DFT results

When a (010)-oriented NbVO5 surface (Cm) (5.6 Å film) is calculated with PBE, the ionization potential (IP) is 7.17 eV.
When a sheet of SnGeBi2Sb2Te8 is calculated with PBEsol (remark: doubtful), the ionization potential (IP) is 4.92 eV.
When a (10-10)-oriented 2H-AlP surface (6.7 Å film) is calculated with PBEsol, the ionization potential (IP) is 5.78 eV.
We ran r2SCAN on a (001)-oriented rutile TiO2 surface (P42/mnm) (7.4 Å film) and found that its ionization potential (IP) is 5.94 eV. In the lab, it shows an ionisation energy of 7.36 eV (single crystal, (001) face, photoelectron spectroscopy).
We ran WC on the (010) surface of alpha-PbO2-type GeO2 (Pbcn) (10.8 Å film) and found that its ionization potential (IP) is 7.63 eV.
When a (100)-oriented LaSbO4 surface (Pbcn) (8.1 Å film) is calculated with PBE, the ionization potential (IP) is 6.67 eV.
We ran HSE06@PBE on a (110)-oriented ordered CsBr0.5I0.5 surface (P4/mmm) (12.4 Å film) and found that its ionization potential (IP) is 5.82 eV.
When a (110)-oriented chalcopyrite MgSiN2 surface (I-42d) (9.8 Å film) is calculated with HSE06@PBE, the ionization potential (IP) is 6.25 eV.